First-principles data

Q: What does RPA+ on r²SCAN's orbitals give for Cl migration by the vacancy mechanism in MoS2 (bulk 2H, on S's site, paired with a vacancy of S, charge +1) (remark: In r2SCAN, at the highest saddle, a mostly empty level lies below the host's valence edge, so the defect may not quite hold this charge there; this method missed its lab check)?
A: The migration barrier (within the (0 0 1) plane) is 2.93 eV.

Task: estimate the DFT (r2SCAN) result for a neutral Ir vacancy defect (VIr) in IrS2 (space group No. 62) (Ir-rich chemical potential, lattice site 4c, frac. coords. [0.3, 0.25, 0.06]).
Answer: unrelaxed formation energy 3.33 eV

Task: estimate the DFT (r2SCAN) result for a (100)-oriented Pr2Ni2Cd surface (space group No. 127) (terminated by half a plane of Cd over Ni).
Answer: outer atoms move out from slab middle (Cd) -0.18 Å

Q: What does DFT (r2SCAN) give for a (100)-oriented Ca6Al7O16 surface (space group No. 220) (terminated by Ca over 2 O)?
A: The work function is 2.71 eV.
In experiments on Ca6Al7O16 (I-43d), the work function is 2.4 eV (electride C12A7:e-).

Task: estimate the r²SCAN+rVV10 result for a (001)-oriented GaSbS3 surface (space group No. 62) (terminated by S over Sb).
Answer: cleavage energy 23.1 meV/Å² and tensile surface stress averaged over directions -0.1 N/m

Task: estimate the r²SCAN+rVV10 result for BiCuP2Se6 (space group No. 163).
Answer: computed band gap 0.95 eV
Measurements on it find a band gap of 1.2 eV (powder, 295 K, diffuse reflectance).

Q: What does DD-RSH-CAM give for Cl on Se's site in GeAsSe (space group Pnna)?
A: The emission width at 300 K (hole capture at charge 0) is 0.44 eV.

Q: What does hybrid DFT (HSE06) give for a (001)-oriented CuCd2(PO4)2 surface (space group No. 2) (terminated by O over O and Cd, from the bulk band edges)?
A: The electron affinity is 3.55 eV.